Calculated properties

tetragonal Al2 O6 Sr1 Zr1 (P4/mmm, No. 123) by r2SCAN+rVV10 -> calculated direct band gap 2.737 eV
wurtzite gallium(III) phosphide (P63mc, No. 186) by HSE06 -> calculated direct band gap 2.216 eV [measured: GaP (wurtzite, P63mc): band gap = 2.13 eV (nanostructure, 4 K)]
monoclinic Al1 Ga1 In2 N4 (Pm, No. 6), under +3.6% shear between [001] and [010] by HSE06@PBE -> calculated direct band gap 1.808 eV
tetragonal Ba2 O6 Ti1 Zr1 (P4/mmm, No. 123), under uniaxial strain of -2% in the [110] direction by LDA -> calculated direct band gap 1.886 eV
Pb3SnO4 (Pm), -1% biaxial strain in the (001) plane by HSE06@PBE -> calculated direct band gap 2.479 eV
cubic Ca1 O6 Sn2 Sr1 (Fm-3m, No. 225), at p = 5 GPa by optB86b-vdW -> calculated direct band gap 2.058 eV
hafnium disulphide, free-standing 2D crystal by HSE06 -> calculated direct band gap 3.015 eV
monoclinic Cd2 Mg1 Te4 Zn1 (Cm, No. 8), under uniaxial strain of +1% in the [001] direction by HSE06@PBE -> calculated direct band gap 1.704 eV
orthorhombic Al2 B1 Ga1 Sb4 (Pmm2, No. 25) by PBEsol (remark: doubtful: the gap is so narrow that the bands may be crossed or inverted) -> calculated direct band gap 0.095 eV
orthorhombic tridymite (SiO2) (C2221), -1% uniaxial strain along [100] by PBE0@PBE -> calculated direct band gap 8.149 eV [measured: unstrained SiO2 (P42/mnm): optical gap = 8.75 eV (single crystal, 290 K, optical absorption threshold)]
GaBP2 (P-4m2), at 20 GPa by HSE06 (remark: doubtful: the step to a band edge, which was taken from another method's bands, may not hold here) -> calculated direct band gap 1.074 eV
high-temperature Ru2Ge3 by r²SCAN -> calculated direct band gap 0.460 eV [measured: band gap = 0.34 eV (tetragonal (high-temperature), high-temperature phase, from resistivity, resistivity vs temperature)]